NbReSi (Ima2): theory against experiment

### Band gap
| source | value | notes |
|---|---|---|
| DFT-r2SCAN | 0.00 eV | calculated |
| expt. | 0 eV | a metal, no gap |